First-principles data

1. Hf3RuRh2 (P4/mmm, #123), 16 GPa: PBEsol near-Fermi-level density of states (DOS, window half-width ≈ 0.2 eV) 0.709 states/eV per atom
2. Ca2HfO4 (I4/mmm, #139): PBEsol formation energy -3.17 eV atom⁻¹
3. SnF4 (C2/c, #15), 4 GPa: vdW-DF computed Eg 2.44 eV
4. H8TiN2F6 (P-3m1, #164): LDA mean atomic volume 7.4 Å3/atom; vs expt.: volume = 8.39 Å³/atom (diffraction)
5. C6H17AsN2O5 (P-1, #2): HSE06+D3 mean atomic volume 8.2 Å3/atom; vs expt.: volume = 8.40 Å³/atom (120 K, diffraction)
6. Ga2Al2B3As7 (R3m, #160), (0001) biaxial strain, ε = -1.5%: HSE06 computed Eg 1.04 eV
7. HfTe (P63/mmc): r2SCAN (remark: doubtful) mean Fermi speed 3.822 10⁵ m/s
8. Sr6TaO8 (Fm-3m): r2SCAN mean atomic volume 17.7 Å3/atom
9. C2H12Ga2N2 (P2_1/c, #14), applied [001]–[010] shear of +1.5%: rVV10 conduction-band effective mass 1.00 m_e
10. Au2HgSiSeTe3 (P1, #1): PET-OMAD-S (machine-learned potential) formation energy 0.01 eV atom⁻¹
11. SrLaAgSe3 (C2/m, #12), (010) biaxial strain, ε = +0.75%: HSEsol computed Eg 1.65 eV
12. HfZrPt12In2 (I4/mmm, #139), (110) biaxial strain, ε = +4.5%: r2SCAN+D3(BJ)-ATM mean atomic volume 16.6 Å3/atom